| compound | symmetry | system | method | remark | result | measured |
|---|---|---|---|---|---|---|
| Ti2V3C4 | C2/m | at 12 GPa | PET-OMAD-S (machine-learned potential) | without LO-TO splitting | top zone-centre optical mode 775 1/cm | - |
| AgTaCl6 | R-3 | - | PET-OMAD-S+D3(BJ) (machine-learned potential) | - | lowest ω_opt(Γ) (< 0 if imaginary) 55.16 1/cm | - |
| Ru3Al5 | P4mm | - | DFT (PBEsol) | - | D(E) averaged from about 0.2 eV below to about 0.2 eV above EF 0.586 states/eV per atom; Voigt–Reuss–Hill shear modulus 80.35 GPa; E_Hill 201.2 GPa; C11 272.0 GPa; C12 55.06 GPa; C13 93.55 GPa | - |
| KLuSe2 | P-3m1 | -2% (10-10) biaxial strain | DFT (PBEsol) | - | E_strain 6.048 meV/atom; average of the two in-plane principal stresses (tension taken as positive) -1.816 GPa | - |
| CuAu-ordered GaAlN2 | P-4m2 | [100], [001] shear strain component = +3.38% | DFT (LDA) | - | calculated Eg^dir 2.790 eV | - |
| YPd2Al | P6_3/mmc | - | DFT (r2SCAN) | without LO-TO splitting | top zone-centre optical mode 286 1/cm | - |
| MgInGa4S8 | F-43m | -3% strain applied along the [111] axis | hybrid DFT (HSE06) | - | D(E) averaged from about 0.4 eV below to about 0.4 eV above EF 0.159 states/eV per atom; E_strain 5.047 meV/atom; longitudinal stress in uniaxial tension (+) or compression (−) -2.601 GPa | - |
| Pb3MgSe2Te2 | R3m | -1% (10-10) biaxial strain | DFT (r2SCAN) | - | E_strain 1.431 meV/atom; average of the two in-plane principal stresses (tension taken as positive) -0.769 GPa | - |
| K2PbF2Cl2 | I4/mmm | - | SevenNet-l3i5 (machine-learned potential) | - | formation energy per atom -2.15 eV/atom | - |
| Ti4Pt | R-3m | constrained to the V4Pt lattice | DFT (r2SCAN) | - | average nearest-neighbor distance 2.552 angstrom; average Ti-site bond length (14 nearest neighbors) 2.767 angstrom | - |
| In3Al3NP5 | P3m1 | +1.5% strain along the [1-100] axis, no transverse cell relaxation | hybrid DFT (HSE06) | - | calculated Eg^dir 0.268 eV; E_strain 2.314 meV/atom; longitudinal stress in uniaxial tension (+) or compression (−) 2.264 GPa | - |
| Sc2Ag3 | I4/mmm | pressure: 2.5 GPa | DFT (r2SCAN) | - | ΔV/V0 -2.498 % | - |
| TaPt6Al | P4/mmm | - | MACE-MPA-0 (machine-learned potential) | - | lowest ω_opt(Γ) (< 0 if imaginary) 81.01 1/cm | - |
| Ti2InN | R3m | - | HSEsol | - | D(E) averaged from about 0.2 eV below to about 0.2 eV above EF 0.414 states/eV per atom; average vF 3.818 10⁵ m/s | - |
| hexagonal boron nitride | - | [11-20], [0001] shear strain component = +2.4% | r²SCAN+rVV10 | doubtful: differences from other cells or methods may come from unequal k-meshes, smearings or other settings; without LO-TO splitting | top zone-centre optical mode 1371 1/cm | unstrained BN (hexagonal, AA' stacking, P63/mmc): highest zone-centre phonon 1367 cm⁻¹ (infrared spectroscopy) |
| rutile GeO2 | P42/mnm | +6.75% shear strain between [001] and [110] | PET-OMat-S+D3(BJ) (machine-learned potential) | - | E_strain 18.95 meV/atom; τ 9.342 GPa | - |
| Cs2PbCl4Br2 | I4/mmm | - | hybrid DFT (HSE06) | - | formation energy per atom -1.38 eV/atom | - |
| MgPtSi | F-43m | - | WC | - | D(E) averaged from about 0.2 eV below to about 0.2 eV above EF 0.445 states/eV per atom; average vF 8.833 10⁵ m/s | - |
| Co3PdGeSi3 | R3 | - | r²SCAN+rVV10 | - | D(E) averaged from about 0.2 eV below to about 0.2 eV above EF 0.421 states/eV per atom | - |
| NiPdSn | I4/mmm | - | DFT (r2SCAN) | without LO-TO splitting | top zone-centre optical mode 220 1/cm | - |
| SnGe3Si6 | R3m | - | MACE-MPA-0 (machine-learned potential) | - | formation energy per atom 0.06 eV/atom | - |
| InAlN2 | R3m | +1.5% (10-10) biaxial strain | evGW0@r²SCAN | - | calculated energy band gap 1.81 eV | Al0.5In0.5N (alloy, wurtzite, P63mc): optical gap 2.56 eV (film, sputtered on sapphire, degenerate n-type 10^20-10^21 cm-3, Burstein-Moss shifted) |
| BaAuAs | P-6m2 | - | hybrid DFT (HSE06) | - | calculated energy band gap 0.00 eV | - |
| RbKLi2Se2 | P4mm | +1.5% biaxial strain in the (110) plane | DFT (r2SCAN) | - | cell length a 4.574 angstrom; length of lattice vector c 7.514 angstrom; mass density 3.131 g/cm3; average nearest-neighbor distance 2.909 angstrom; shortest Rb–X distance (X in the first shell) 3.426 angstrom; longest Rb–neighbour distance in the first coordination sphere 3.521 angstrom | - |